Simulation summary

Al4PSb3 in Pmm2 (+1% biaxial strain in the (001) plane) was studied in DFT-PBEsol, where its lattice constant a equals 4.279 Å, its unit-cell edge length b equals 8.576 Å, its unit-cell edge length c equals 5.902 Å, its D_calc equals 3.866 g cm⁻³, its mean distance to the closest neighbouring atom equals 2.534 Å and its shortest center-to-vertex distance in the Sb coordination polyhedron equals 2.648 Å.
Within DFT-r2SCAN, Al5Ta in R-3c (uniaxially strained by +0.75% along [0001]) is found to have an average DOS within approximately ±0.4 eV of the Fermi level of 0.258 states/eV per atom.
Within PW91, infinite-layer CaCoO2 in P4/mmm is found to have an average DOS within approximately ±0.2 eV of the Fermi level of 0.807 states/eV per atom and an avg. Fermi velocity vF of 2.535 10⁵ m/s.
Within SevenNet-l3i5 (machine-learned potential), Al2NiRu in P4mm (uniaxially strained by +0.5% along [001]) is found to have a volume of 13.0 A^3/atom.
Within DFT-PBE, CuGaSSe in Cc (-1.2% (100) biaxial strain) is found to have a mh* (harmonic average over directions) of 0.201 m₀, a strain energy of 2.717 meV atom⁻¹ and an average in-plane stress (tensile positive) of -1.679 GPa.
Within DFT-PBE, AlGa4InN6 in Cm is found to have a volume of 12.2 A^3/atom.
Within AM05, NaOH in R3m (+2.25% shear strain between [0001] and [11-20]) is found to have a strain energy of 0.406 meV atom⁻¹ and a τ of 0.568 GPa.
TeO3 in R-3c (at 15 GPa) was studied in WC, where its computed band-gap energy equals 1.86 eV. In experiments on TeO3 (VF3-type rhombohedral (phase I, beta-TeO3), R-3c) at ambient pressure, the band gap is 3.25 eV (powder).